Comparing methods with experiment: lattice constant a

Ba2CuO2Cl (R-3m): experiment: 4.264 Å (diffraction) | calculated: HSE06 4.258 Å; PBEsol 4.232 Å
UNTe (P4/nmm): experiment: 3.917 Å (diffraction); 3.929 Å (diffraction); 3.958 Å (PbFCl type, X-ray diffraction) | calculated: rVV10 3.907 Å
Hf5ZnSb3 (P63/mcm): experiment: 8.514 Å (Hf5Sn3Cu type) | calculated: r2SCAN 8.564 Å
PdBiSe (P213): experiment: 6.432 Å; 6.448 Å (padmaite) | calculated: PBEsol 6.425 Å; r2SCAN 6.498 Å
half-Heusler LiAlSi: experiment: 5.922 Å (MgAgAs type) | calculated: r2SCAN 5.91 Å; PBEsol 5.9 Å
D022 TlPd3: experiment: 4.146 Å (diffraction) | calculated: PBEsol 4.139 Å
CsCeS2 (R-3m): experiment: 4.262 Å | calculated: PBEsol 4.18 Å
Heusler-type Mn3Si: experiment: 5.728 Å (DO3, powder, X-ray diffraction) | calculated: r2SCAN 5.645 Å; rev-vdW-DF2 5.589 Å; revPBE 5.677 Å; PBE 5.642 Å; HSE06 6.186 Å; PBEsol 5.549 Å; r2SCAN+D4 5.628 Å; LDA 5.492 Å
ScMn4Al8 (I4/mmm): experiment: 8.773 Å (diffraction) | calculated: PBEsol 8.626 Å; PBE 8.733 Å
delafossite CuGaO2 (R-3m): experiment: 2.977 Å (delafossite); 2.98 Å (delafossite) | calculated: PBEsol 2.974 Å; r2SCAN 2.966 Å; PBE 3.017 Å; HSE06 2.98 Å; LDA 2.936 Å; PBE0 2.98 Å; r2SCAN+D3 2.953 Å; PBE+D3 2.986 Å
Cu3Au-type TiIr3: experiment: 3.85 Å (AuCu3 type) | calculated: r2SCAN 3.851 Å; PBEsol 3.834 Å
LiMnVF6 (P42nm): experiment: 4.735 Å (293 K, diffraction) | calculated: r2SCAN 4.694 Å
Lu2S3 (R-3c): experiment: 6.722 Å (ε, Al2O3 structure); 6.73 Å (Al2O3 type) | calculated: PBEsol 6.668 Å; r2SCAN 6.726 Å
alpha-GaGeTe: experiment: 4.048 Å (alpha, trigonal layered, 300 K, powder XRD); 4.05 Å (rhombohedral) | calculated: PBE+D3(BJ) 4.07 Å; r2SCAN+D3(BJ) 4.051 Å
tuite (Ca3P2O8): experiment: 5.258 Å (γ (tuite structure), synthetic, made at 14 GPa, powder X-ray diffraction) | calculated: r2SCAN 5.245 Å; PBEsol 5.236 Å
CsCl-type AuZn: experiment: 3.15 Å (β' cP2); 3.147 Å (diffraction) | calculated: PBE 3.187 Å; PBEsol 3.129 Å; r2SCAN 3.151 Å